According to MACE-MPA-0 (machine-learned potential), tetragonal Pt₂GeSi in No. 99 (remark: without LO-TO splitting) has a top zone-centre optical mode of 305 1/cm.
At the PET-OMat-S (machine-learned potential) level, trigonal PdCuSn₂ in No. 164 (remark: without LO-TO splitting) shows a top zone-centre optical mode of 210 1/cm.
At the DFT (PBEsol) level, B2 MgY in Pm-3m (+1.6% uniaxial strain along [110]) (remark: without LO-TO splitting) shows a top zone-centre optical mode of 231 1/cm.
At the DFT (r2SCAN) level, TaNbN in P3m1 (remark: without LO-TO splitting) shows a top zone-centre optical mode of 543 1/cm.
At the SevenNet-0 (machine-learned potential) level, fluorite-type lanthanum dihydride in No. 225 (remark: without LO-TO splitting) shows a top zone-centre optical mode of 656 1/cm.
At the DFT (r2SCAN) level, β-brass (CuZn) in Pm-3m (-1% biaxial strain in the (111) plane) (remark: without LO-TO splitting) shows a top zone-centre optical mode of 220 1/cm.
At the PET-OMAD-S (machine-learned potential) level, ilmenite-type MgGeO3 in R-3 (at 12 GPa) (remark: without LO-TO splitting) shows a top zone-centre optical mode of 746 1/cm. In the lab, MgGeO3 (R-3) at ambient pressure shows a highest zone-centre phonon of 722 cm⁻¹ (powder, Raman and infrared spectroscopy).
According to DFT (PBEsol), cubic InB₃N₄ in No. 215 (remark: without LO-TO splitting) has a top zone-centre optical mode of 994 1/cm.
According to PET-OMAD-S (machine-learned potential), cubic LiPt₂ in No. 227 (remark: without LO-TO splitting) has a top zone-centre optical mode of 283 1/cm.
According to rigid-ion Morse (force field), rutile SnO2 in P42/mnm (remark: without LO-TO splitting) has a top zone-centre optical mode of 857 1/cm. In the lab, it shows a highest zone-centre phonon of 777 cm⁻¹ (rutile, single crystal, B2g mode).
At the PBE+D3 level, orthorhombic indium metal in No. 64 (remark: without LO-TO splitting) shows a top zone-centre optical mode of 151 1/cm.
According to PET-OMAD-S (machine-learned potential), orthorhombic NbPt₂ in No. 71 (remark: without LO-TO splitting) has a top zone-centre optical mode of 198 1/cm.
At the DFT (PBEsol) level, GaBAs2 in R3m (+3% uniaxial strain along [0001]) (remark: without LO-TO splitting) shows a top zone-centre optical mode of 603 1/cm.
According to DFT (PBEsol), tetragonal HfZrC₂ in No. 123 (remark: without LO-TO splitting) has a top zone-centre optical mode of 562 1/cm.
According to DFT (PBEsol), tetragonal HgZn₂SSe₂ in No. 119 (remark: without LO-TO splitting) has a top zone-centre optical mode of 279 1/cm.
At the DFT (PBEsol) level, HfSnS4 in I-4 (remark: without LO-TO splitting) shows a top zone-centre optical mode of 377 1/cm.